Computed values

crystal, space group, lab value, method, V/N [Å3/atom]
scheelite ZrGeO4, -, volume = 10.41 Å³/atom (diffraction), B3LYP, 10.7
Mn3Si, "Fm-3m, no. 225", volume = 11.67 Å³/atom (diffraction), r2SCAN0, 15.2
PbVO2(SeO3)F, "Pbca, no. 61", "volume = 14.46 Å³/atom (293 K, diffraction)", rev-vdW-DF2, 14.5
Nd3Te4, "I-43d, no. 220", volume = 29.95 Å³/atom (diffraction), SCAN, 30.9
α-Ti3AlC2, -, -, optB88-vdW, 12.7
ThCr2Si2-type BaPd2As2, "I4/mmm, no. 139", -, LDA, 20.0
tetragonal BaO2, "I4/mmm, no. 139", volume = 16.52 Å³/atom (diffraction), r2SCAN, 16.6
Rb2CuVS4, Fddd, "volume = 26.55 Å³/atom (293 K, diffraction)", rVV10, 26.3
K2Zn(CN)4, Fd-3m, volume = 22.41 Å³/atom (diffraction), LAK, 21.8
RbBiGeS4, P21/c, "volume = 27.41 Å³/atom (153 K, diffraction)", vdW-DF-cx, 26.7
garnet-type Co3Al2Si3O12, -, volume = 9.41 Å³/atom (diffraction), revTPSS, 9.4
monoclinic HfO2, "P21/c, no. 14", volume = 11.53 Å³/atom (diffraction), r2SCAN, 11.4